Simulation summary

compound, symmetry, case, experiment, functional, remark, result
CaZnCl4, I41/a, -, -, DFT (PBEsol), -, total (electronic + ionic) dielectric constant 10
ZnAl2Te4, I-4, -, "a = 5.94, c = 12.03 Å (experimental value quoted from Hahn et al.)", DFT (r2SCAN), -, a-axis lattice constant 6.042 Å; cell length c 11.90 Å
hexagonal TiIrGe, "P-62c, #190", "substitutional Pb on the Ge site, 1-in-12 replacement", -, r2SCAN+SOC, doubtful: it includes the strain energy of another functional's geometry, ΔE_sub 1.7 eV
ThSi2-type YSi2, "I41/amd, #141", -, -, DFT (PBEsol), -, DOS near EF (about ±0.4 eV) 0.431 states/eV per atom